| Compound | Space group | System | Functional | Remark | Result | experiment |
|---|---|---|---|---|---|---|
| GaAl₂As₂Sb | Cm | - | rev-vdW-DF2 | - | calculated lowest direct bandgap 0.677 eV | - |
| Rb₂PtS₂ | Immm | - | MGGAC | - | calculated lowest direct bandgap 2.555 eV | - |
| Ca₂SSe | R3m | - | DFT-HSE06 | - | calculated lowest direct bandgap 3.883 eV | - |
| chalcopyrite AgInS2 | I-42d | +2% uniaxial strain along [100], other dimensions held | HISS | - | calculated lowest direct bandgap 2.074 eV; ΔE vs. the undeformed cell 2.258 meV/atom; uniaxial stress (+ tensile, − compressive) 1.446 GPa | unstrained AgInS2 (chalcopyrite, I-42d): band gap 1.9 eV (direct, at unspecified low temperature, electroreflectance) |
| H₂HgNCl | Pmma | -0.5% axial strain in the [010] direction | evGW@r²SCAN | - | calculated lowest direct bandgap 5.609 eV | - |
| Zr₃PtSe₈ | P3̄m1 | - | HSE06+D3(BJ) | doubtful: the gap is so narrow that the bands may be crossed or inverted | calculated lowest direct bandgap 1.098 eV | - |
| NaLiAg2HfS4 | P-42m | -1% biaxial strain in the (001) plane | GW (G0W0@r²SCAN) | - | calculated lowest direct bandgap 3.809 eV | - |
| wolframite-type GaTaO4 | P2/c | +1.2% biaxial strain in the (001) plane | DFT-r2SCAN | - | calculated lowest direct bandgap 4.278 eV | - |
| LaScGe₂O₇ | C2 | - | SCAN | - | calculated lowest direct bandgap 4.558 eV | - |
| kesterite Cu₂ZnSnSe₄ | - | strained +3% in shear between [110] and [001] | DFT-HSE06 | - | calculated lowest direct bandgap 0.858 eV; ΔE vs. the undeformed cell 2.474 meV/atom; shear component of the stress tensor 1.121 GPa | unstrained Cu2ZnSnSe4 (I-4): band gap 1.0 eV (direct) |
| BaTiN₂ | I4̄2d | - | DD-r²SCANH | - | calculated lowest direct bandgap 3.064 eV | - |
| MgBi₄O₈ | P1̄ | - | evGW0@r²SCAN | - | calculated lowest direct bandgap 2.379 eV | - |
| MgSbTe2Br | C2/m | - | DFT-r2SCAN | - | calculated lowest direct bandgap 1.641 eV | - |
| HgAlSeI | P3m1 | - | rSCAN | - | calculated lowest direct bandgap 1.361 eV | - |
| Ca5Au2O8 | I4/mmm | - | DFT-r2SCAN | - | calculated lowest direct bandgap 1.681 eV | - |
| Zr₃S₂Se₄ | P3m1 | - | HISS | - | calculated lowest direct bandgap 2.087 eV | - |
| BiSbTe₅ | Cm | -3% axial strain in the [010] direction | evGW0@r²SCAN | - | calculated lowest direct bandgap 1.113 eV | - |
| Na₂BrCl | Cmmm | - | DD-r²SCANH | - | calculated lowest direct bandgap 8.128 eV | - |
| IrAsS | Pca2₁ | - | rev-vdW-DF2 | - | calculated lowest direct bandgap 2.129 eV | - |
| CsPtO₆I | P312 | - | evGW@r²SCAN | - | calculated lowest direct bandgap 5.044 eV | - |
| Sn₂PtS₃Se₃ | P3m1 | external pressure of 2 GPa | GW (G0W0@HSE06) | - | calculated lowest direct bandgap 1.855 eV | - |
| MgZn₂O₃ | I4/mmm | external pressure of 4.5 GPa | DFT-HSE06 | - | calculated lowest direct bandgap 4.643 eV | MgZn2O3 (alloy, P63mc): band gap 3.99 eV (film, optical transmission) |
| KZrNO₅ | C2/c | - | DD-RSH-CAM | - | calculated lowest direct bandgap 6.373 eV | - |
| Rb₂Li₂MgZnSe₄ | C222 | - | GW (G0W0@r²SCAN) | - | calculated lowest direct bandgap 4.042 eV | - |
| InGaSeTe | P3m1 | -1.5% biaxial strain in the (0001) plane | DD-r²SCANH+SOC | - | calculated lowest direct bandgap 0.966 eV | - |
| InAlSb₂ | P3m1 | +4.5% biaxial strain in (112̄0), no Poisson relaxation | DFT-HSE06 | doubtful: the gap is so narrow that the bands may be crossed or inverted | calculated lowest direct bandgap 0.116 eV | - |
| Al₂PSb | R3m | under biaxial strain of -4.5% in the (101̄0) plane | MS1 | - | calculated lowest direct bandgap 0.558 eV | - |
| YNbO₄ | F4̄3m | - | DD-RSH-CAM | - | calculated lowest direct bandgap 9.050 eV | YNbO4 (C2/c): band gap 4.4 eV (transmittance) |
| Mg₂Zn₂S₃Se | Pm | +0.8% axial strain in the [010] direction | DFT-PBEsol | - | calculated lowest direct bandgap 2.228 eV | - |
| Al₆As₅Sb | P4̄m2 | external pressure of 1 GPa | r²SCANh | - | calculated lowest direct bandgap 1.863 eV | - |
| beta-SeO₂ | - | - | evGW@r²SCAN | - | calculated lowest direct bandgap 6.657 eV | - |
| HfTi₂SiO₈ | Imm2 | cell parameters taken from HfTi₂GeO₈ | DFT-HSE06 | - | calculated lowest direct bandgap 3.347 eV | - |